At the LDA (VWN) level, 4H-SiC [P63mc] shows a hole conductivity effective mass (directional harmonic mean) of 0.636 m₀. As measured, it has a hole mass of 1 m_e (4H, 300 K).
At the PBEsol level, NbKO<sub>3</sub> [Pm-3m] (+2.25% biaxial strain parallel to (001), zero out-of-plane strain) shows a lowest Γ-point phonon frequency excluding acoustic modes (imaginary reported as negative) of -299.8 cm⁻¹, an ε<sub>∞</sub> (isotropic average) of 6.728, a zero-frequency electronic refractive index (directional average) of 2.594 and a birefringence n<sub>∥</sub> − n<sub>⊥</sub> relative to the optic axis of -0.025. Measurements on unstrained NbKO3 (Amm2) find a refractive index of 2.2 (single crystal, at 633 nm) and a size of the birefringence of 0.1478 (single crystal). Measurements on unstrained NbKO3 (Pm-3m) find an electronic permittivity of 4.69.
At the SevenNet-0 (machine-learned potential) level, ordered ZnSe<sub>0.5</sub>Te<sub>0.5</sub> [P3m1] shows an elastic stiffness c44 of 11.53 GPa, a VRH Poisson's ratio of 0.359, a longitudinal sound velocity v<sub>l</sub> (polycrystalline) of 3.514 km s⁻¹, a v<sub>t</sub> (polycrystal) of 1.649 km s⁻¹ and a θ<sub>D</sub>^el of 185.1 K.
According to PBE, Pb2SnTiO6 [P4mm] has a hole conductivity effective mass (directional harmonic mean) of 0.696 m₀, a VRH shear modulus G of 29.70 GPa, an isotropic Young's modulus in the Voigt–Reuss–Hill (VRH) scheme of 78.15 GPa, an elastic stiffness c11 of 175.0 GPa and an elastic stiffness c12 of 92.20 GPa.